Calculated properties

When Eu9MgB20O41S2 (P6_3/m) is calculated with r2SCAN+rVV10, the energy required to separate the solid into free neutral atoms is 6.65 eV atom⁻¹.
When Na5Al3F14 (P4/mnc) is calculated with HSE, the computed bandgap is 8.96 eV.
We ran r2SCAN+U on kosmochlor (NaCrSi2O6) and found that its computed bandgap is 3.28 eV.
When perovskite barium zirconium sulfide is calculated with BLYP, the total (electronic + ionic) dielectric constant is 274.0. Experiment gives BaZrS3 (Pnma) a static permittivity of 80 (distorted perovskite (GdFeO3 type), single crystal, impedance spectroscopy).
We ran AM05 on orthorhombic lithium borohydride and found that its unit-cell edge length a is 7.573 Å, its unit cell dimension b is 4.360 Å and its c lattice constant is 6.471 Å.
When alpha-VIr is calculated with r²SCAN, the atomic volume is 13.7 Å3/atom. Experiment gives it a volume of 13.67 Å³/atom (diffraction).
When Sc5Sn3 (P63/mcm) is calculated with optB88-vdW, the formation energy per atom is -0.70 eV atom⁻¹.
When phosphorus pentaselenide (P2_1/c) (on the r2SCAN+rVV10 structure) is calculated with HSE, the computed bandgap is 1.98 eV.
We ran r2SCAN+D3 on RuIn3 (P4_2/mnm) and found that its formation energy per atom is -0.23 eV atom⁻¹.
When cubic elpasolite Cs2KMnF6 is calculated with r2SCAN+U, the formation energy per atom is -3.02 eV atom⁻¹.
When rhombohedral potassium iodate is calculated with r2SCAN0, the optical permittivity ε_opt is 3.04.
We ran LDA on titanium dibromide (P-3m1) and found that its net magnetization is 0.02 μB/atom.
When niobium pentaiodide (P-1) is calculated with optB88-vdW, the formation energy per atom is -0.46 eV atom⁻¹. As measured, NbI5 (phase not stated) has a formation enthalpy of -268.6 kJ/mol, or -0.464 eV/atom (298 K).
When AsI3 (R-3) (on the r2SCAN+rVV10 structure) is calculated with HSE, the computed smallest direct band-gap energy Eg,dir is 2.88 eV.
When AlB2-type lutetium diboride is calculated with r2SCANh, the formation energy per atom is -0.76 eV atom⁻¹.
We ran MS2 on pyrite-type MnSe2 (Pa-3) and found that its atomic volume is 21.4 Å3/atom. When MnSe2 (Pa-3) is measured, the volume is 22.02 Å³/atom (diffraction).
We ran RPBE on α-copper(I) azide and found that its atomic volume is 29.9 Å3/atom.
When Ca12Al14O33 (I-4) is calculated with r2SCAN+D4, the atomic volume is 14.4 Å3/atom.
When spodumene (LiAlSi2O6) is calculated with B3LYP, the computed bandgap is 7.78 eV.
We ran OFR2 on HfRh (Pm-3m) and found that its spin moment of rhodium is 0.00 μB.
When orthorhombic Ni4B3 is calculated with revPBE+D3, the atomic volume is 8.1 Å3/atom. In the lab, it shows a volume of 8.36 Å³/atom (diffraction).
When diyttrium carbide electride is calculated with optB86b-vdW, the atomic volume is 22.5 Å3/atom. Measurements on it find a volume of 22.71 Å³/atom (diffraction).
We ran r2SCAN+D4 on Na3Sn2ClF6 (R-3c) and found that its computed smallest direct band-gap energy Eg,dir is 3.85 eV.
We ran GGA-PBE on C15 Laves phase CeIr2 and found that its formation energy per atom is -0.77 eV atom⁻¹.